Within r2SCAN, Hf3TiN(20-1) surface (C2/m, monoclinic) is found to have an E_vac − E_F of 3.14 eV. PbGeI3 (P-3m1, trigonal) was studied in r2SCAN+rVV10, where its magnetic moment equals 0.00 Bohr magnetons per atom. Within r2SCAN+U, TiGeMoO6 (P42nm, tetragonal) is found to have a theoretical band gap of 1.34 eV. In2CrTe6 (P2/m, monoclinic) was studied in r2SCAN+rVV10, where its heat of formation equals -0.24 eV atom⁻¹. YCoSi2 (P21/m) was studied in r2SCAN, where its cell volume per atom equals 16.1 A^3/atom. Within r2SCAN, Co13Ir2Pd2B2 (P2/m) is found to have a magnetic moment of 1.39 Bohr magnetons per atom. Nb8Co4C9 (C2/m, monoclinic) was studied in PBEsol, where its bulk modulus B equals 256 GPa. Within r2SCAN, Cu3ScO3 (I4132, cubic) is found to have a mass density of 4.62 g/cm^3, a signed distance to the hull of all other phases (positive above) of 207 meV per atom and an E_coh of 4.96 eV atom⁻¹. Y2Mn3P4 (P63/mmc, hexagonal) was studied in r2SCAN+rVV10, where its maximum atomic magnetic moment μ_max equals 3.64 μ_B, its saturation magnetisation μ_0M_s equals 0.47 T and its magnitude of the spin polarisation P at the Fermi energy equals 1 %. Ba4Fe5Ga3O16 (P1) was studied in HSE06, where its magnetic moment equals 0.18 Bohr magnetons per atom. LiNiO2 (I41/amd, tetragonal) (transition: Néel) was studied in HSE06 fit to orders, where its Curie–Weiss temperature Θ_CW from a spin-model fit to HSE06 energies of magnetic orders equals -1 K. Measurements on LiNiO2 (R-3m) find a Curie-Weiss temperature of 29 K (with a little nickel in lithium's place, from the magnetic susceptibility, on a powder). ZnHfMoO6 (Pbcn, orthorhombic) was studied in r2SCAN, where its heat of formation equals -2.52 eV atom⁻¹. Within r2SCAN+U, rutile TiO2 is found to have a theoretical band gap of 2.38 eV. Experiment gives TiO2 (P42/mnm) a band gap of 3.03 eV (rutile, direct forbidden). Within r2SCAN, La2ScAlO6 (P21/c, monoclinic) is found to have a heat of formation of -3.71 eV atom⁻¹. Within r2SCAN, WOs3 (P63/mmc, hexagonal) is found to have a theoretical band gap of 0.00 eV. Within HSE06, WTcO4 (I41md, tetragonal) is found to have a theoretical band gap of 0.00 eV.